Calculated properties

Within r²SCAN+D3(BJ), PtN2O2 (R-3m) (+3% (0001) biaxial strain) is found to have an energy relative to the unstrained cell of 17.81 meV/atom and a mean in-plane stress, positive in tension of 7.203 GPa.
RbAgTe (P63/mmc) (on the lattice of CsAgTe) was studied in LAK, where its calculated band gap equals 0.71 eV.
Ca2GeSe4 (Ama2) (on the lattice of Sr2GeSe4) was studied in DFT-PBEsol, where its lowest optical phonon at the zone centre (negative if imaginary) equals -29.90 cm⁻¹, its mean electronic relative permittivity equals 6.531 and its long-wavelength refractive index (mean over directions) equals 2.556.
Within SevenNet-l3i5 (machine-learned potential), ZrMgNa2S4 (P2/m) (remark: without LO-TO splitting) is found to have a top optical phonon of 312 cm⁻¹.
Within DFT-r2SCAN, CdY2La (P4/mmm) is found to have a resistivity times mean free path, ρλ (in the basal plane) of 13.05 10⁻¹⁶ Ω m² and a resistivity times mean free path, ρλ (along c) of 20.28 10⁻¹⁶ Ω m².
InZnTi4P2 (P-6m2) was studied in DFT-r2SCAN, where its volume equals 17.3 Å³ per atom.
Cd3Mg2O5 (I4/mmm) was studied in DFT-PBEsol, where its lowest optical phonon at the zone centre (negative if imaginary) equals 71.65 cm⁻¹.
Within r²SCAN+D4, Al3BN4 (P-43m) (+1% biaxial strain parallel to (110), zero out-of-plane strain) (remark: without LO-TO splitting) is found to have a top optical phonon of 778 cm⁻¹.
MgCsSbBr6 (P312) (P = 1.5 GPa) was studied in DFT-r2SCAN, where its mean electronic relative permittivity equals 3.473, its long-wavelength refractive index (mean over directions) equals 1.863 and its birefringence (extraordinary less ordinary index) equals -0.154.
Within DFT-r2SCAN, RuW7 (C2/m) is found to have a mean distance from the Ru site to its 14 nearest neighbours of 2.909 Å.
Within HISS, IrNiRu2Sr2As4 (C222) (-3.6% biaxial strain parallel to (010), zero out-of-plane strain) is found to have a density of states within about 0.2 eV of the Fermi level of 0.260 states/eV per atom, an energy relative to the unstrained cell of 48.29 meV/atom and a mean in-plane stress, positive in tension of -12.19 GPa.
NiSrCl6 (R-3m) was studied in PET-MAD-S 1.6 (machine-learned potential), where its shear modulus (Hill average) equals 9.55 GPa, its Young's modulus (Hill average) equals 24.63 GPa, its elastic constant C11 equals 17.23 GPa, its elastic constant C12 equals 12.00 GPa, its elastic constant C13 equals 23.96 GPa and its elastic constant C33 equals 82.48 GPa.
Cd4Be2STe5 (P3m1) was studied in DFT-PBEsol (remark: doubtful), where its mean electronic relative permittivity equals 8.385 and its long-wavelength refractive index (mean over directions) equals 2.896.
Within DFT-HSE06, SnCu2MgTeSe3 (Cm) is found to have a calculated band gap of 0.87 eV.
Within DFT-PBEsol, VTaHfSi6 (P2) (remark: without LO-TO splitting) is found to have a top optical phonon of 418 cm⁻¹.
Within HISS, lanthanum copper oxytelluride (LaCuOTe) (P4/nmm) is found to have a calculated band gap of 2.67 eV. When it is measured, the band gap is 2.3 eV (ZrCuSiAs type).
Within DFT-r2SCAN, hafnium disulfide (HfS2) (P21/c) is found to have a mean distance from the S site to its first shell of neighbours of 2.603 Å.
Within MACE-MPA-0 (machine-learned potential), AgNa2AsSe4 (I-4) is found to have an elastic constant C44 of 5.44 GPa, a Poisson's ratio (Hill average) of 0.396, a longitudinal speed of sound in a polycrystal of 2.593 km/s, a transverse speed of sound in a polycrystal of 1.076 km/s and an elastic Debye temperature of 120.6 K.
Within HSE06+BSE, ScYF6 (Fm-3m) (in the YGaF6 lattice) is found to have a binding energy of the lowest direct exciton of 2.880 eV, an energy of the lowest bright exciton of 7.516 eV and a refractive index at 589 nm with excitons of 1.509.
bismuthinite (bismuth sulfide) (Pnma) was studied in sX-LDA, where its calculated band gap equals 1.68 eV. In experiments on it, the band gap is 1.3 eV (orthorhombic).
alpha-magnesium sesquicarbide was studied in PET-OMat-S (machine-learned potential), where its volume equals 12.9 Å³ per atom.
In3YSb2S6 (Cm) was studied in DFT-r2SCAN (remark: doubtful), where its mean electron mass equals 0.44 electron masses.
Cd6TeS4Se (Cm) was studied in DFT-r2SCAN, where its lattice constant a equals 7.385 Å, its lattice constant b equals 12.81 Å, its lattice constant c equals 6.950 Å, its density equals 5.098 g/cm³, its mean distance to the nearest neighbour equals 2.579 Å and its β of the conventional cell equals 90.00 °.
Within DFT (LDA), palladium diselenide (PdSe2) (P21/c) (+2% (001) biaxial strain) is found to have an energy relative to the unstrained cell of 6.658 meV/atom and a mean in-plane stress, positive in tension of 1.322 GPa.
Ca2CuO2F2 (I4/mmm) was studied in r²SCAN+rVV10, where its energy of formation equals -2.88 eV per atom.
CuPdV2 (P4/mmm) was studied in DFT-HSE06, where its density of states within about 0.2 eV of the Fermi level equals 0.729 states/eV per atom and its mean Fermi velocity equals 3.860 10⁵ m/s.
Within PET-OMat-S (machine-learned potential), Y4ZnSi3 (P4/mmm) is found to have a volume of 21.8 Å³ per atom.
carbon (C) (Fd-3m) (-3% (110) biaxial strain) was studied in DFT (LDA), where its volume equals 5.2 Å³ per atom. Measurements on unstrained C (Fd-3m) find a volume of 5.67 Å³/atom (diffraction).
SnLi2STe2 (P3m1) was studied in rev-vdW-DF2, where its density of states within about 0.2 eV of the Fermi level equals 0.549 states/eV per atom.
FeCuBaYO5 (P4mm) (+2% [001] uniaxial strain) was studied in DFT-PBEsol (remark: not the ground state), where its lowest optical phonon at the zone centre (negative if imaginary) equals 84.74 cm⁻¹.
Ge3Si2C (P3m1) (+0.8% (11-20) biaxial strain) was studied in r²SCAN+SOC, where its volume equals 18.4 Å³ per atom.
Within DFT-HSE06, Zn2Cd3Se2Te3 (R3m) (+0.75% (0001) biaxial strain) is found to have a volume of 30.5 Å³ per atom.